DFT results

With DFT (PBEsol), we obtain for HfTi2GeO8 [Imm2] an average electron effective mass of 0.87 m0.

Calculations on VNbCN [P3m1] (+1.5% biaxial strain in the (0001) plane) with SCAN yield a N(E) within ~0.2 eV of EF of 0.545 states/eV per atom, an avg. Fermi velocity vF of 3.505 10⁵ m/s, a strain-induced change in total energy of 9.173 meV/atom and a half-trace of the in-plane stress tensor (compression negative) of 9.738 GPa.

With DFT (PBEsol), we obtain for Zn6S3SeTe2 [P3m1] a reciprocal of the direction-averaged inverse hole effective mass of 0.288 m0.

Experiment gives Zr2Au (I4/mmm) a = 3.28, c = 11.6 Å (C11b). Calculations on Zr2Au [I4/mmm] with DFT (PBE) yield a crystallographic density Dx of 9.854 g/cm3, a mean distance to the closest neighbouring atom of 2.998 Å, a cell parameter a of 3.309 Å, a lattice parameter c of 11.68 Å and a ⟨dNN⟩ (Zr site, 12-fold coordination) of 3.148 Å.

With DFT (PBE), we obtain for HfTi3C3N [R3m] (remark: doubtful: it includes the strain energy of another functional's geometry) a ΔEf of -1.12 eV/atom.

Calculations on ordered Sn1.5Ge1.5As4 [R3] with SevenNet-l3i5 (machine-learned potential) yield a K0 of 26 GPa.

Calculations on Mg3HgSTe3 [P3m1] with DFT (PBEsol) yield a reciprocal of the direction-averaged inverse hole effective mass of 0.205 m0.

Calculations on CSn5 [P3m1] with DFT (PBE) yield a N(E) within ~0.2 eV of EF of 0.305 states/eV per atom.

With AM05, we obtain for Ni6MgAlC2 [P4/mmm] (at 10 GPa) a mean atomic volume of 10.1 Å³ per atom.

With DFT (PBE), we obtain for Al5GaP6 [P31m] (on the lattice of Al5GaAs6) a theoretical smallest valence-to-conduction band gap at the same k-point of 1.667 eV.

Calculations on thiospinel CuTi2S4 [Fd-3m] (-2% biaxial strain in the (001) plane) with DFT-LDA yield a strain-induced change in total energy of 6.694 meV/atom and a half-trace of the in-plane stress tensor (compression negative) of -3.318 GPa.

With PET-OMAD-S (machine-learned potential), we obtain for NaInGeS4 [P63] (at 2 GPa) a mean atomic volume of 26.7 Å³ per atom.

Calculations on Ag3SBr [R3] with DFT (PBEsol) yield a lowest zone-center optical phonon frequency (negative if imaginary) of 54.94 cm^-1.

With rigid-ion Morse (force field), we obtain for CoZnSiO4 [Imma] a mean atomic volume of 9.9 Å³ per atom.

Calculations on a sheet of ordered Hf0.5Zr0.5SeTe with DFT (PBEsol) yield a vacuum work function of 4.88 eV.

Calculations on CsInSe [Cmcm] with MACE-MPA-0 (machine-learned potential) yield a lowest zone-center optical phonon frequency (negative if imaginary) of -72.95 cm^-1.

Experimentally, Cs2AgInBr6 (Fm-3m) has an optical gap of 2.36 eV (powder, diffuse reflectance). Calculations on cubic double perovskite Cs2AgInBr6 with PBE+D3 yield a theoretical band gap of 0.30 eV.

With r2SCAN meta-GGA, we obtain for a sheet of Bi2InSbS6 (remark: doubtful) a VBM depth below vacuum of 6.06 eV.

With DFT (PBE), we obtain for GeSb2Se4 [I-4m2] a ΔEf of -0.16 eV/atom.

With DFT (PBE), we obtain for Pb6SiO8 [P6_3mc] an average electron effective mass of 0.39 m0.

Calculations on ZnIn2Se4 [Aem2] with DFT (PBEsol) yield an E − E(I-4 ordering) of 9.200 meV/atom.

With PET-OMat-S (machine-learned potential), we obtain for NbW [Cmmm] (-0.75% uniaxial strain along [010]) (remark: without LO-TO splitting) a highest-frequency Γ mode without LO–TO splitting of 220 cm^-1.

Calculations on β-Ag2HgI4 (-1.2% biaxial strain in the (001) plane) with DFT (PBEsol) (remark: doubtful) yield a static dielectric constant κ of 9.0.

With r2SCAN meta-GGA, we obtain for Cu2CdZrSe4 [I-42m] a crystallographic density Dx of 5.465 g/cm3, a mean distance to the closest neighbouring atom of 2.479 Å, a cell parameter a of 5.859 Å, a lattice parameter c of 11.45 Å and a ⟨dNN⟩ (Zr site, 4-fold coordination) of 2.557 Å.

With SevenNet-l3i5 (machine-learned potential), we obtain for Ta2NbC3 [P3] a ΔEf of -0.11 eV/atom.

With PET-OMat-S (machine-learned potential), we obtain for W5Nb [Cmmm] a lowest zone-center optical phonon frequency (negative if imaginary) of 61.61 cm^-1.

Calculations on Y2FeC4 [Ibam] with DFT (PBE) yield a ΔEf of -0.31 eV/atom.

Calculations on RbScTi2O6 [I-42m] with r2SCAN meta-GGA yield a mean atomic volume of 11.4 Å³ per atom.

With DFT (PBEsol), we obtain for La2ScAlO6 [P-6m2] a reciprocal of the direction-averaged inverse hole effective mass of 2.237 m0.

With r2SCAN meta-GGA, we obtain for Na2CoV3O8 [R3c] a net magnetization of 0.00 Bohr magnetons per atom.

With DFT-LDA, we obtain for TaIrO4 [P2_1/c] (remark: doubtful: the gap is so narrow that the bands may be inverted) an average electron effective mass of 1.01 m0.

Calculations on Pt3Cd3In2 [Pmm2] with DFT-LDA yield a N(E) within ~0.2 eV of EF of 0.336 states/eV per atom.